DFT results

Hf₂TaGe₂ (space group P4/mbm) by the RPA on the bulk modulus (on r²SCAN's orbitals) => bulk modulus K calculated within the RPA 169 GPa
TaPt₃ (space group Pmmn) by the RPA on the bulk modulus (on r²SCAN's orbitals) => bulk modulus K calculated within the RPA 292 GPa
Ti₃O₄ (space group I4/mmm) by the RPA on the bulk modulus (on r²SCAN's orbitals) => bulk modulus K calculated within the RPA 215 GPa
Ta₃GaN (space group Pm3̄m) by the RPA on the bulk modulus (on r²SCAN's orbitals) => bulk modulus K calculated within the RPA 230 GPa
Sc₆Au₅Cd (space group Cmmm) by the RPA on the bulk modulus (on r²SCAN's orbitals) => bulk modulus K calculated within the RPA 111.9 GPa
ZrInSn (space group Cmcm) by the RPA on the bulk modulus (on r²SCAN's orbitals) => bulk modulus K calculated within the RPA 93.3 GPa
In₂SnS (space group I4̄2d) by the RPA on the bulk modulus (on r²SCAN's orbitals) => bulk modulus K calculated within the RPA 47.8 GPa
boron subarsenide (space group R3̄m) by the RPA on the bulk modulus (on r²SCAN's orbitals) => bulk modulus K calculated within the RPA 191 GPa; vs measured: bulk modulus 150 GPa (powder, 300 K, synchrotron X-ray diffraction in a diamond anvil cell)
MgTiN₂ (space group R3̄m) by the RPA on the bulk modulus (on r²SCAN's orbitals) => bulk modulus K calculated within the RPA 208.2 GPa
Nb₂TeSe₂ (space group P2₁/m) by the RPA on the bulk modulus (on r²SCAN's orbitals) => bulk modulus K calculated within the RPA 79 GPa
Nb3P2 (space group Pnma) by the RPA on the bulk modulus (on r²SCAN's orbitals) => bulk modulus K calculated within the RPA 206 GPa
wurtzite indium mononitride by the RPA on the bulk modulus (on r²SCAN's orbitals) => bulk modulus K calculated within the RPA 141.2 GPa; vs measured: bulk modulus 144 GPa (wurtzite, X-ray diffraction)
Ti₃GaO (space group Cmcm) by the RPA on the bulk modulus (on r²SCAN's orbitals) => bulk modulus K calculated within the RPA 157 GPa
cubic perovskite CsCaCl3 (space group Pm-3m) by the RPA on the bulk modulus (on r²SCAN's orbitals) => bulk modulus K calculated within the RPA 29 GPa; vs measured: bulk modulus 25.3 GPa (cubic perovskite, 290 K, high-pressure neutron powder diffraction)
YZr3N4 (space group R-3m) by the RPA on the bulk modulus (on r²SCAN's orbitals) => bulk modulus K calculated within the RPA 241 GPa
Sc2NiSi (space group P21/m) by the RPA on the bulk modulus (on r²SCAN's orbitals) => bulk modulus K calculated within the RPA 103.6 GPa
In₄As₃Te (space group I4̄2m) by the RPA on the bulk modulus (on r²SCAN's orbitals) => bulk modulus K calculated within the RPA 47.1 GPa
CuZn₂GaTe₄ (space group I4̄2m) by the RPA on the bulk modulus (on r²SCAN's orbitals) => bulk modulus K calculated within the RPA 54.1 GPa
YPt2In (space group P63/mmc) by the RPA on the bulk modulus (on r²SCAN's orbitals) => bulk modulus K calculated within the RPA 132.9 GPa
cubic CsSrCl3 (space group Pm-3m) by the RPA on the bulk modulus (on r²SCAN's orbitals) => bulk modulus K calculated within the RPA 24.6 GPa
Hf₃InN (space group Pm3̄m) by the RPA on the bulk modulus (on r²SCAN's orbitals) => bulk modulus K calculated within the RPA 156 GPa
SrZnGe₂ (space group Cmcm) by the RPA on the bulk modulus (on r²SCAN's orbitals) => bulk modulus K calculated within the RPA 57.8 GPa